Simulation summary

1. Fe4Co3Ni (Cmmm), -1% biaxial strain in the (001) plane: GGA-PBEsol atomic volume 10.9 Å³/atom
2. Gd₂Ni₄Si₅ (Cmcm): PBE+U atomic volume 15.5 Å³/atom
3. NaCdP (P63mc): PET-OMAD-S+D3(BJ) (machine-learned potential) atomic volume 23.6 Å³/atom
4. AlGa₃P₄ (P-43m): GGA-PBE atomic volume 21.2 Å³/atom
5. BiSb₃Se₄Te₂ (Pm), under biaxial strain of -3% in the (001) plane: PBE+D3 atomic volume 29.4 Å³/atom
6. TiW₂Ta₂ (Cm), uniaxial [001] strain of -3.6%: GGA-PBE atomic volume 16.8 Å³/atom
7. zirconium monosulfide (P4/nmm), under biaxial strain of -1% in the (100) plane: DFT-LDA atomic volume 16.7 Å³/atom [experiment: unstrained ZrS (P4/nmm): volume = 19.88 Å³/atom (diffraction)]
8. Ti2Nb2Si3Ge (Pmm2): GGA-PBEsol atomic volume 15.2 Å³/atom
9. MgGeNP (P3m1): GGA-PBEsol atomic volume 16.7 Å³/atom
10. niobium nitride (I4₁md): AM05 atomic volume 10.7 Å³/atom [experiment: NbN (Fm-3m): volume = 10.50 Å³/atom (diffraction)]
11. LaZrNO2 (Pmma): r2SCAN meta-GGA atomic volume 14.4 Å³/atom
12. iron ditelluride (P6₃/mmc): rev-vdW-DF2 atomic volume 23.6 Å³/atom [experiment: FeTe2 (Pnnm): volume = 21.44 Å³/atom (diffraction)]